First-principles data

[GGA-PBEsol] ZrBeSi (P63/mmc), -3% biaxial strain in the (11-20) plane: volume per atom = 13.6 A^3/atom
[GGA-PBEsol] PbHfO3 (Pnma) (remark: doubtful: it includes the strain energy of another functional's geometry): relative total energy (Pm-3m phase taken as zero) = -9.24 meV atom⁻¹
[rigid-ion Morse (force field)] Al2O3 (R-3), +1.6% biaxial strain in the (0001) plane: E_strained − E_unstrained = 8.399 meV atom⁻¹, mean in-plane stress (negative in compression) = 9.513 GPa
[PET-OMat-S (machine-learned potential)] VCo2 (P-3m1): G_Hill = 30.80 GPa, aggregate Young's modulus Y (VRH) = 87.38 GPa, c11 = 248.7 GPa, c12 = 146.9 GPa, c13 = 120.9 GPa, c33 = 338.1 GPa
[GGA-PBEsol] Cs2RuCl6 (Fm-3m), -0.75% uniaxial strain along [001]: largest single-site spin moment (m_max) = 1.372 Bohr magnetons, E_strained − E_unstrained = 0.150 meV atom⁻¹, σ_uniaxial (tensile > 0) = -0.096 GPa
[MACE-MPA-0 (machine-learned potential)] RuSi2 (Fm-3m): volume per atom = 15.3 A^3/atom
[r2SCAN meta-GGA] BaGa2H2 (P-3m1): volume per atom = 17.5 A^3/atom [lab value: volume 17.40 Å³/atom (diffraction)]
[GGA-PBEsol] Sn2SbBr (P-6m2): volume per atom = 30.8 A^3/atom
[vdW-DF] Ti2NbN3 (Pmmm), +2.25% shear strain between [001] and [010]: density of electronic states g(E) within roughly 0.4 eV on either side of the Fermi level = 0.452 states/eV per atom
[PET-MAD-S 1.6 (machine-learned potential)] SnGe (P63/mmc): Debye temperature from elastic constants = 132.4 K
[GGA-PBEsol] Ag2Br3 (R-3c): density of electronic states g(E) within roughly 0.2 eV on either side of the Fermi level = 1.108 states/eV per atom
[GGA-PBE] TiW2 (Fmmm): volume per atom = 16.1 A^3/atom
[HSE06 hybrid DFT] Li2CoTiO4 (C2/m): calculated band gap = 2.42 eV
[GLLB-SC] Ga5P2As3 (Imm2), +1% uniaxial strain along [010]: calculated band gap = 1.65 eV [lab value: unstrained GaAs0.6P0.4 (alloy, F-43m): band gap 1.91 eV (300 K)]
[PBE+D3(BJ)] Bi2Te3-type In2Te3: volume per atom = 30.0 A^3/atom [lab value: In2Te3 (F-43m): volume 35.18 Å³/atom (diffraction)]
[r2SCAN meta-GGA] Si9Ge3N16 (P1), -1.5% biaxial strain in the (100) plane: volume per atom = 10.7 A^3/atom